Calculated properties

Formula	Symmetry	System	Method	Result	measured
PdCuSn₂	P3̄m1	-	PBEsol	average DOS within approximately ±0.2 eV of the Fermi level 0.326 states/eV per atom; Fermi velocity averaged over the Fermi surface 10.25 10⁵ m/s; G_Hill 35.07 GPa; VRH Young's modulus 94.81 GPa; c11 134.1 GPa; c12 98.73 GPa	-
Mo₃Al₅	P4/mmm	-	PW91	average DOS within approximately ±0.2 eV of the Fermi level 0.684 states/eV per atom	-
Ta₂ZrC₃	I4/mmm	-	optB88-vdW	average DOS within approximately ±0.2 eV of the Fermi level 0.308 states/eV per atom	-
B₃N₂Sb	I4̄m2	-	PBEsol	average DOS within approximately ±0.2 eV of the Fermi level 0.208 states/eV per atom	-
HfTaC₂	P4/mmm	-	r²SCAN	average DOS within approximately ±0.2 eV of the Fermi level 0.253 states/eV per atom; Fermi velocity averaged over the Fermi surface 8.452 10⁵ m/s; G_Hill 221.4 GPa; VRH Young's modulus 529.8 GPa; c11 570.3 GPa; c12 173.6 GPa	HfTaC2 (alloy, Fm-3m): Young's modulus 549 GPa (95.7% dense)
LaPd₂	P6/mmm	with the lattice vectors of LaCu₂	PW91	average DOS within approximately ±0.2 eV of the Fermi level 0.683 states/eV per atom; Fermi velocity averaged over the Fermi surface 3.852 10⁵ m/s	-
Hf2TaWN2	P4mm	-	PBE	average DOS within approximately ±0.2 eV of the Fermi level 0.832 states/eV per atom	-
TaW₂	Fmmm	-	rev-vdW-DF2	average DOS within approximately ±0.2 eV of the Fermi level 0.454 states/eV per atom; Fermi velocity averaged over the Fermi surface 7.647 10⁵ m/s	-
L12 YPt₃	-	-	PBEsol	average DOS within approximately ±0.2 eV of the Fermi level 0.686 states/eV per atom; Fermi velocity averaged over the Fermi surface 4.140 10⁵ m/s; G_Hill 86.69 GPa; VRH Young's modulus 226.9 GPa; c11 282.1 GPa; c12 155.3 GPa	-
Ta2VN3	P-6m2	on the lattice of Ta2NbN3	LDA	average DOS within approximately ±0.2 eV of the Fermi level 0.082 states/eV per atom	-
SrSn	Cmcm	-	PBEsol	average DOS within approximately ±0.2 eV of the Fermi level 0.498 states/eV per atom; G_Hill 22.67 GPa; VRH Young's modulus 56.26 GPa; Poisson's ratio νH in the Hill approximation 0.241; longitudinal acoustic velocity (polycrystalline average) 3.614 km/s; polycrystalline transverse sound velocity 2.111 km/s	-
WGeSi	Fdd2	with the lattice vectors of TiGeSi	revPBE	average DOS within approximately ±0.2 eV of the Fermi level 0.304 states/eV per atom	-
Pb	I41/amd	-	LDA (VWN)	average DOS within approximately ±0.2 eV of the Fermi level 0.600 states/eV per atom	-
beta-Sn	I41/amd	-	PBEsol	average DOS within approximately ±0.2 eV of the Fermi level 0.468 states/eV per atom; Fermi velocity averaged over the Fermi surface 12.92 10⁵ m/s; directionally averaged bare plasma frequency 9.150 eV; basal-plane Drude plasma energy ħω_p 9.435 eV; c-axis Drude plasma frequency 8.550 eV; ρ0λ averaged over transport directions 8.259 10⁻¹⁶ Ω m²	-
L10 TiGa	P4/mmm	-	PW91	average DOS within approximately ±0.2 eV of the Fermi level 0.718 states/eV per atom; Fermi velocity averaged over the Fermi surface 4.206 10⁵ m/s	-
HfNbN	P3m1	with the lattice vectors of HfMoN	PW91	average DOS within approximately ±0.2 eV of the Fermi level 0.247 states/eV per atom; Fermi velocity averaged over the Fermi surface 3.604 10⁵ m/s	-